First-principles data

crystal	space group	system	functional	result	observed
Ti5VC6	C2/m, No. 12	point defect C_i	r²SCAN	binding energy Eb of one inserted C atom -2.91 eV; lattice volume expansion due to a single carbon interstitial 7.5 Å^3; ΔM_tot of the cell on adding one C atom 0.00 μB	-
Mg32C15As	Im-3m, No. 229	-	r²SCANh	formation energy per atom 0.15 eV atom⁻¹	-
ErZnAsSe	P4/nmm, No. 129	-	r²SCAN	density 6.74 g cm⁻³; energy relative to competing phases 144 meV atom⁻¹; density of states at the Fermi energy 0.25 per eV per atom	-
(30-31) V3AsTe3 surface	P6_3/m, No. 176	-	r²SCAN	surface energy per unit area 0.64 J/m2	-
LiNbO3-type ZnSnO3	R3c	-	r²SCAN	STH level depth 1.02 eV; hole self-trapping energy 0.37 eV; energy level above the VBM of a hole self-trapped on O 0.00 eV	-
half-Heusler ScPdSb	F-43m, No. 216	-	r²SCAN	modulus of rigidity 51 GPa; Young's modulus (Y) 131 GPa	-
Sr6YCr(BO3)6	R-3, No. 148	-	HSE06	volume per atom 12.3 Å3/atom	-
BaLaCuS3	Pnma, No. 62	-	r²SCAN	magnetic moment 0.00 Bohr magnetons per atom	-
sodium hexabromorhenate	P-31m, No. 162	-	HSE06	computed Eg 2.82 eV	-
(11-23) HfZr surface	P-6m2, No. 187	-	r²SCAN	surface energy per unit area 2.08 J/m2	-
Mg3Zn2Te5	I-4m2, No. 119	-	HSE06 with spin-orbit coupling where it matters, averaged at 300 K, over all directions	average hole effective mass (HSE06) 0.88 m_0	-
SrCaSi	Pnma	no spin	r²SCAN	formation energy per atom -0.55 eV atom⁻¹	-
(110) Tb3Ni6Ge2 surface	Im-3m, No. 229	-	RPBE	hydrogen adsorption energy calculated with the RPBE functional -1.01 eV; chlorine adsorption energy calculated with the RPBE functional -2.51 eV; RPBE adsorption energy difference E_ads(H) − E_ads(Cl) 1.51 eV	-
Ca16OsSi7O32	Cm	-	r²SCAN	magnetic moment 0.00 Bohr magnetons per atom	-
(102) CdZnTe2 surface	I-42d, No. 122	-	the study of adsorption in HSE06+D4 (starting from r²SCAN+rVV10's structures)	CO adsorption energy (HSE06+D4) -0.34 eV	-
(001) CaScBi surface	I4/mmm, No. 139	-	GGA-PBEsol	surface energy per unit area 0.44 J/m2	-
BaCa2Ti2O7	I4/mmm, No. 139	-	r²SCAN+rVV10	elongation of the equilibrium morphology 1.01; equilibrium morphology flatness 1; percentage area of the main crystallographic form in the equilibrium habit 29 %; mean specific surface energy of the Wulff polyhedron 1.27 J/m2; formation energy of a 5 nm nanoparticle -3.321 eV atom⁻¹; equilibrium crystal shape (ECS) sphericity Ψ 0.92	-
BiSc15In32O72	P3, No. 143	-	r²SCAN	volume per atom 12.5 Å3/atom	-
ZrNBr	Pmmn	-	r²SCAN+rVV10	volume per atom 21.5 Å3/atom	volume = 21.37 Å³/atom (diffraction)
CdAlAsSe	R3m, No. 160	-	a search for surface states (r²SCAN)	computed Eg(surface, semilocal) 1.60 eV	-
zircon-type ScVO4	I41/amd	-	HSE06	Nv*K* (electrons, HSE06) 1; effective mass m* of electrons along the axis of smallest mass from the HSE06 hybrid functional 0.87 m_0; HSE06 conduction-band effective mass in the heavy-mass direction 1.27 m_0; min[E_CB2(k) − E_CB1(k)] for k near the CBM (HSE06) 0.85 eV; assured Fermi surface complexity factor for electrons from HSE06 1; assured conduction-band density of states effective mass at the HSE06 level 1.09 m_0	-
iron pyroborate	P-1, No. 2	-	r²SCAN+U	bulk modulus B 130 GPa	-
BeSnSb2	I-42d, No. 122	-	HSE06+D3	volume per atom 26.5 Å3/atom	-
chalcopyrite-type zinc silicon phosphide	-	-	the study of doping limits (r²SCAN, against HSE06's band edges)	EC − EF at the n-type doping limit -0.05 eV; p-type pinning energy relative to the VBM -0.06 eV; min(n-type doping limit below CBM, p-type doping limit above VBM) -0.06 eV	-
Gd(OH)S	Pnma, No. 62	-	r²SCAN	formation energy per atom -2.19 eV atom⁻¹	-
NaLaOsH6	F-43m, No. 216	-	DD-r²SCANH with spin-orbit coupling	computed Eg 4.12 eV	-
nickel stannate	R3c, No. 161	-	r²SCAN+U	modulus of rigidity 93 GPa; Young's modulus (Y) 241 GPa	-
VCd16Sn15As24P8	P1	-	r²SCAN+rVV10	modulus of rigidity 26 GPa; Young's modulus (Y) 68 GPa	-
Hg4CdTe5	P3m1, No. 156	-	r²SCAN+rVV10	bulk modulus B 43 GPa	-
La3Ni6Zn5	Immm, No. 71	-	r²SCAN	modulus of rigidity 25 GPa; Young's modulus (Y) 70 GPa	-
Nd4GeSe3	I4/mmm, No. 139	-	r²SCAN	modulus of rigidity 45 GPa; Young's modulus (Y) 111 GPa	-
Sr4MgFe3O12	Im-3m, No. 229	-	r²SCAN	formation energy per atom -2.34 eV atom⁻¹	-